| formula | symmetry | case | experiment | functional | remark | result |
|---|---|---|---|---|---|---|
| ScZrN2 | P4/mmm | -1% uniaxial strain along [110] | - | r2SCAN meta-GGA | - | mean transverse strain 0.181 % |
| PbLi3 | Fm-3m | under 3 GPa pressure | - | HSEsol | without LO-TO splitting | highest zone-center phonon 386 cm-1 |
| In5Mg3Pd4 | P-43m | - | - | OFR2 | - | density of states within about 0.4 eV of the Fermi level 0.443 states/eV per atom |
| MgCdC2N4 | R-3m | 2 + 2 superlattice | - | vdW-DF | - | calculated band gap 2.59 eV |
| Zr2NbC3 | I4/mmm | - | - | HISS | - | calculated band gap 0.00 eV |
| Ag2AcLaSe4 | P2/m | - | - | GGA-PBEsol | - | hole mass (harmonic mean over directions) 0.393 m_e; shear modulus (Hill average) 15.42 GPa; Young's modulus (Hill average) 42.52 GPa; Poisson's ratio (Hill average) 0.379; longitudinal speed of sound in a polycrystal 3.279 km/s |
| Mg2Hg2ZnS5 | R3m | -1.5% biaxial strain in the (11-20) plane | - | r2SCAN meta-GGA | - | energy relative to the unstrained cell 3.085 meV/atom; mean in-plane stress, positive in tension -1.403 GPa |
| AuLa2Ge | Fm-3m | - | - | HSE06 hybrid DFT | - | formation energy -0.79 eV/atom |
| Ti3NbRu4 | Pmmm | - | - | PET-MAD-S 1.6 (machine-learned potential) | - | volume 15.0 Å³/atom |
| GaNi2Y | R-3m | - | - | HSE06 hybrid DFT | - | formation energy -0.58 eV/atom |
| GaKGeS4 | I-4 | - | - | r2SCAN+D3(BJ) | - | lowest optical phonon at the zone centre (negative if imaginary) 78.03 cm⁻¹; mean electronic relative permittivity 4.568; long-wavelength refractive index (mean over directions) 2.137; birefringence (extraordinary less ordinary index) -0.068 |
| Mg3CdSTe3 | R3m | - | - | r2SCAN meta-GGA | - | electron effective mass 0.21 m_e |
| ZrHf2N | Cmmm | uniaxially strained by +2.4% along [010] | - | GGA-PBEsol | - | density of states within about 0.2 eV of the Fermi level 0.467 states/eV per atom; mean Fermi velocity 3.797 10⁵ m/s; energy relative to the unstrained cell 5.915 meV/atom; uniaxial stress, positive in tension 4.576 GPa |
| Y2Mg3O6 | R3m | - | - | GGA-PBEsol | - | electron effective mass 0.47 m_e |
| Al3InSb4 | P3m1 | +2% (11-20) biaxial strain | - | HSE06 hybrid DFT | - | strain normal to the (11-20) plane -1.132 % |
| Sn3Zr8Ge | P422 | - | - | PET-OMat-S (machine-learned potential) | - | shear modulus (Hill average) 73.37 GPa; Young's modulus (Hill average) 179.2 GPa; elastic constant C11 187.8 GPa; elastic constant C12 60.93 GPa; elastic constant C13 63.48 GPa; elastic constant C33 214.1 GPa |
| K3CsH4O4 | P1 | - | - | GGA-PBEsol | - | static dielectric constant 10.6 |
| GaNaSe2O8 | C2/m | - | - | MACE-MPA-0 (machine-learned potential) | - | shear modulus (Hill average) 22.41 GPa; Young's modulus (Hill average) 55.42 GPa; Poisson's ratio (Hill average) 0.237; longitudinal speed of sound in a polycrystal 4.240 km/s; transverse speed of sound in a polycrystal 2.490 km/s; elastic Debye temperature 337.0 K |
| NiCuAl2 | R3m | - | - | GGA-PBEsol | - | elastic Debye temperature 437.8 K |
| α-PbO2-type germanium(IV) oxide | - | +0.75% (001) biaxial strain | unstrained GeO2 (rutile-type, P42/mnm): highest zone-centre phonon 873 cm⁻¹ (300 K, micro-Raman spectroscopy) | GGA-PBEsol | without LO-TO splitting | highest zone-center phonon 770 cm-1 |
| Pt3Cd | Pm-3m | -0.8% biaxial strain in the (001) plane | - | HSE06 hybrid DFT | - | lowest optical phonon at the zone centre (negative if imaginary) 114.6 cm⁻¹ |
| Zr6InGa2N3 | C2/m | - | - | r2SCAN meta-GGA | - | formation energy -1.21 eV/atom |
| BeCdZn2Te4 | P-4m2 | - | - | GGA-PBEsol | - | lowest optical phonon at the zone centre (negative if imaginary) 35.51 cm⁻¹; mean electronic relative permittivity 8.651; mean lattice thermal conductivity at 300 K 6.478 W/(m K); lattice thermal conductivity across the c axis at 300 K 7.288 W/(m K); mean lattice thermal conductivity at 300 K with a single isotope of each element 6.689 W/(m K); long-wavelength refractive index (mean over directions) 2.941 |
| SnLiCsBr4Cl2 | C2 | -2% (001) biaxial strain | - | SG4 | - | energy relative to the unstrained cell 2.069 meV/atom; mean in-plane stress, positive in tension -0.439 GPa |